When C15 Co$_{2}$Sc is calculated with BEEF-vdW, the formation energy from the elements is -0.34 eV atom⁻¹. When it is measured, the formation enthalpy is -97.49 kJ/mol (powder, direct synthesis calorimetry).
When XA-type CoFe$_{2}$Si is calculated with r2SCANh, the formation energy from the elements is -0.24 eV atom⁻¹.
When Ga$_{4}$Mn (space group #229) is calculated with optB88-vdW, the formation energy from the elements is -0.18 eV atom⁻¹.
When inverse spinel In$_{2}$MgS$_{4}$ (space group #74) is calculated with BEEF-vdW, the formation energy from the elements is -0.85 eV atom⁻¹.
We ran optB86b-vdW on diaspore (AlO$_{2}$H) and found that its formation energy from the elements is -2.45 eV atom⁻¹. When it is measured, the formation enthalpy is -1000.6 kJ/mol (diaspore, 298 K, calorimetry).
When Pb$_{7}$O$_{7}$BBr$_{3}$ (space group #15) is calculated with optB86b-vdW, the formation energy from the elements is -1.39 eV atom⁻¹.
We ran revTPSS on TiOCl (space group #59) (remark: it relaxed far from the starting structure) and found that its formation energy from the elements is -2.37 eV atom⁻¹. When it is measured, the formation enthalpy is -184.2 kcal/mol (298 K).
We ran LDA on Fe$_{2}$LuO$_{4}$ (space group #166) and found that its formation energy from the elements is -2.17 eV atom⁻¹.
We ran revPBE on V$_{4}$KO$_{10}$ (space group #63) (remark: it relaxed far from the starting structure) and found that its formation energy from the elements is -2.25 eV atom⁻¹.
When RhSi (space group #14) is calculated with SCAN, the formation energy from the elements is -0.91 eV atom⁻¹. Experimentally, RhSi (P213) has a formation enthalpy of -122.17 kJ/mol.
When InSb$_{2}$S$_{4}$Cl (space group #12) is calculated with r²SCAN, the formation energy from the elements is -0.59 eV atom⁻¹.
We ran LDA on CoS$_{2}$ (space group #205) and found that its formation energy from the elements is -0.60 eV atom⁻¹. Measurements on CoS2 (Pa-3) find a formation enthalpy of -153.13 kJ/mol (298 K).
We ran GGA-PBEsol on AuRbI$_{3}$ (space group #12) and found that its formation energy from the elements is -0.66 eV atom⁻¹.
We ran r2SCANh on Be$_{4}$Si$_{2}$O$_{9}$H$_{2}$ (space group #36) and found that its formation energy from the elements is -2.70 eV atom⁻¹.
We ran r2SCAN+D3 on γ′-Ni3Al (space group Pm-3m) and found that its formation energy from the elements is -0.43 eV atom⁻¹. In experiments on it, the formation enthalpy is -160 kJ/mol, or -0.42 eV per atom (give or take 0.017, at room temperature, by solution calorimetry).
We ran PBE+D3 on 1T-ZrSe$_{2}$ and found that its formation energy from the elements is -1.34 eV atom⁻¹.